Calculated properties

ordered CdS0.75Se0.25 (space group P3m1), -1.5% biaxial strain in the (0001) plane | B3LYP | calculated band gap: 1.84 eV
GeGa2S4 (space group R-3m) | r2SCAN+rVV10 (remark: doubtful: it includes the strain energy of another functional's geometry) | enthalpy of formation: -0.57 eV/atom
hexagonal barium iodide | r2SCAN meta-GGA | volume per atom: 42.7 Å³/atom [measured: BaI2 (Pnma): volume = 42.18 Å³/atom (diffraction)]
Cu3NiAl4 (space group R3) | r2SCAN+rVV10 (remark: doubtful: it includes the strain energy of another functional's geometry) | enthalpy of formation: -0.30 eV/atom
Hf2GeO6 (space group P-3m1) | DFT (PBEsol) (remark: without LO-TO splitting) | highest-frequency Γ mode without LO–TO splitting: 596 1/cm
rutile germanium oxide, -1% biaxial strain in the (001) plane | HSE06 hybrid DFT | calculated band gap: 3.29 eV [measured: unstrained GeO2 (rutile, P42/mnm): band gap = 4.68 eV]
AuHgPbP2 (space group Cm) | PBEsol+D3 (remark: doubtful: it includes the strain energy of another functional's geometry) | enthalpy of formation: -0.05 eV/atom
CsAsF6 (cesium hexafluoroarsenate) (space group R-3), on the lattice of CsSbF6 | DFT (PBE) | average nearest-neighbor distance: 1.979 angstrom | average As-site bond length (6 nearest neighbors): 1.791 angstrom